Simulation summary

crystal; symmetry; system; functional; remark; result; experiment
W3MoSe4Te4; #25; +3% (010) biaxial strain, out-of-plane dimension fixed; PBE+D3(BJ); -; "harmonic mean of the directional hole effective masses 0.988 m₀; mean in-plane stress σ_∥ (positive = tensile) 5.075 GPa"; -
Co3Te4; #227; ε_biax = +1% in the (001) plane; DFT (PBE); -; net magnetic moment μ 0.00 Bohr magnetons per atom; -
ordered Ge0.25Si0.75; #156; +3% (0001) biaxial strain, out-of-plane dimension fixed; DFT-LDA; -; "E_strain 24.86 meV/atom; mean in-plane stress σ_∥ (positive = tensile) 6.121 GPa"; -
HfTa2; Fd-3m; -; r2SCAN meta-GGA; -; V/N 19.8 Å³/atom; -
Cu2Co3Ni3; #115; -; PET-OMat-S (machine-learned potential); -; "arithmetic mean of the Voigt and Reuss shear moduli 76.24 GPa; E_Hill 201.1 GPa; elastic stiffness constant C11 241.7 GPa; elastic stiffness constant C12 156.0 GPa; elastic stiffness constant C13 156.8 GPa; elastic stiffness constant C33 241.1 GPa"; -
ScInSi2O7; #15; -; r2SCAN+rVV10; doubtful: it includes the strain energy of another functional's geometry; energy relative to the ordered C2 structure 0.440 meV/atom; -
ZrCrN2; #187; -; PET-OMat-S (machine-learned potential); -; lowest zone-center optical phonon frequency (negative if imaginary) 106.1 cm⁻¹; -
MgZn2O3; #8; -; DFT (PBEsol); -; calculated minimum direct band gap 1.404 eV; MgZn2O3 (alloy, P63mc): band gap = 3.99 eV (film, optical transmission)
BaTiO3; Amm2; -; HSE06 hybrid DFT; -; calculated band gap E_g 3.56 eV; BaTiO3 (P4mm): band gap = 3.3 eV (n-type)
Cs2Zn3ZrF12; #166; -; r2SCAN meta-GGA; -; V/N 17.0 Å³/atom; -
L12 VRh3; -; -; PBEsol+SOC; doubtful: it includes the strain energy of another functional's geometry; enthalpy of formation -0.39 eV/atom; -
PtAu2NiSi4; #6; -; MACE-MPA-0 (machine-learned potential); -; V/N 16.6 Å³/atom; -
ilmenite TiFeO3; #148; uniaxial strain ε = +1% along [0001]; DFT (PBEsol); -; mean lateral strain ε_lat -0.272 %; -
wurtzite AlP; P63mc; -; GW (G₀W₀@PBE); -; calculated band gap E_g 2.75 eV; AlP (zincblende, F-43m): band gap = 2.42 eV (300 K, indirect)
Sc2PbS4; #62; +3% strain along [001], no Poisson relaxation; DFT (PBE); -; "mean nearest-neighbour distance 2.665 Å; shortest Sc–X distance (X in the first shell) 2.579 Å; distance from scandium to the furthest atom in its first coordination sphere 2.693 Å"; -
NbWCN; #51; ε_biax = -1.5% in the (001) plane; PET-OMAD-S (machine-learned potential); -; "E_strain 8.937 meV/atom; mean in-plane stress σ_∥ (positive = tensile) -9.348 GPa"; -